{"compound": "molybdenum", "space_group": "Im-3m", "method": "optB88-vdW", "compression modulus [GPa]": 263, "expt.": "bulk modulus 272.5 GPa (298 K, isothermal)"}
{"compound": "Co5Pt3Ni2", "space_group": "P2/m", "method": "PBE", "magnetization M [μ_B/atom]": 1.1}
{"compound": "Zr2TiMoS8", "space_group": "P2/m", "method": "rev-vdW-DF2", "volume per atom [Å³ per atom]": 20}
{"compound": "BaCaTi2O6", "space_group": "Cm", "system": "on the lattice of BaSrTi2O6", "method": "HSE06", "calculated lowest direct band-gap energy E_dir [eV]": 3.999}
{"compound": "ordered Hf0.75Zr0.25Se2", "space_group": "C2/m", "system": "-2% biaxial strain in the (100) plane", "method": "HSE06", "calculated lowest direct band-gap energy E_dir [eV]": 0.966}
{"compound": "IrCuAl2", "space_group": "P63mc", "system": "+1.2% uniaxial strain along [1-100]", "method": "PBEsol", "lattice parameter along the a axis [Å]": 4.185, "length of lattice vector c [Å]": 7.714, "volumetric mass density [g cm⁻³]": 8.860, "average nearest-neighbour interatomic distance [Å]": 2.494, "min. Cu–1NN distance [Å]": 2.551, "longest Cu–neighbour distance in the first coordination sphere [Å]": 2.756}
{"compound": "ordered BaHfSe1.5Te1.5", "space_group": "P-6m2", "system": "at 2 GPa", "method": "SevenNet-l3i5 (machine-learned potential)", "volume per atom [Å³ per atom]": 31}
{"compound": "HfNI", "system": "sheet, +1% biaxial strain in its plane", "method": "optB88-vdW", "calculated lowest direct band-gap energy E_dir [eV]": 2.129}
{"compound": "Fe2Co3PtNi6", "space_group": "Pm", "method": "SevenNet-0 (machine-learned potential)", "shear modulus (VRH average) [GPa]": 56.77, "E_VRH [GPa]": 156.0, "polycrystalline Poisson's ratio ν (Hill average)": 0.374, "longitudinal sound velocity v_l (polycrystalline) [km/s]": 5.253, "transverse acoustic velocity v_T in polycrystalline form [km/s]": 2.358, "Debye temperature derived from elastic moduli [K]": 352.6}
{"compound": "In6P5As", "space_group": "C222", "system": "+1.2% biaxial strain in the (001) plane", "method": "PBEsol", "remark": "doubtful: the gap is so narrow that the bands may be inverted", "CBM effective mass [m₀]": 0.03}
{"compound": "ordered In0.5Al0.5N", "space_group": "P3m1", "method": "PBE", "Debye temperature derived from elastic moduli [K]": 528.6}
{"compound": "Ti2Ni3Si", "space_group": "P63/mmc", "method": "PBE", "maximum local spin moment [μ_B]": 0.000}
{"compound": "indium(III) phosphide", "space_group": "Pa-3", "method": "GFN1-xTB (tight binding)", "volume per atom [Å³ per atom]": 24, "expt.": "InP (F-43m): volume 25.03 Å³/atom (diffraction)"}
{"compound": "Ga2SeS", "space_group": "P63mc", "system": "-1% biaxial strain in the (0001) plane", "method": "r2SCAN+D3(BJ)", "CBM effective mass [m₀]": 0.49}
{"compound": "ordered Hf0.5Zr0.5SeTe", "system": "nanosheet", "method": "WC", "remark": "doubtful", "electronic DOS in a window of about ±0.2 eV centered on the Fermi energy [states/eV per atom]": 0.187}
{"compound": "Al2GeSiO7", "space_group": "Cm", "system": "+1% biaxial strain in the (001) plane", "method": "SevenNet-0 (machine-learned potential)", "volume per atom [Å³ per atom]": 11}
{"compound": "CoPd2Si6", "space_group": "I4/mmm", "method": "PBEsol", "volume per atom [Å³ per atom]": 15}
{"compound": "RuCrN2", "space_group": "P3m1", "method": "PBEsol", "remark": "doubtful", "mean carrier speed at the Fermi energy [10⁵ m/s]": 2.499}
{"compound": "ordered Ir2Ge0.5Si0.5", "space_group": "P-6m2", "method": "PW91", "electronic DOS in a window of about ±0.2 eV centered on the Fermi energy [states/eV per atom]": 0.516}
{"compound": "ordered CdS0.25Se0.5Te0.25", "space_group": "Cm", "system": "-3% uniaxial strain along [010], other dimensions held", "method": "AM05", "harmonic average of the effective mass of holes over crystal directions [m₀]": 0.172}
{"compound": "HfNbTi2O8", "space_group": "Pmmm", "method": "optB88-vdW", "electronic DOS in a window of about ±0.4 eV centered on the Fermi energy [states/eV per atom]": 0.465}
{"compound": "MnFeNi2", "space_group": "Pmmm", "system": "+0.8% biaxial strain in the (001) plane", "method": "MEAM (force field)", "remark": "not the ground state", "volume per atom [Å³ per atom]": 12}
{"compound": "ZrSi2O6", "space_group": "C222", "system": "-1% uniaxial strain along [010]", "method": "rigid-ion Morse (force field)", "E_strain [meV atom⁻¹]": 0.319, "uniaxial normal stress (compression negative) [GPa]": -0.551}
{"compound": "ordered BaZr0.5Ti0.5O3", "space_group": "Pmm2", "system": "at 6 GPa", "method": "MACE-MPA-0 (machine-learned potential)", "volume per atom [Å³ per atom]": 14}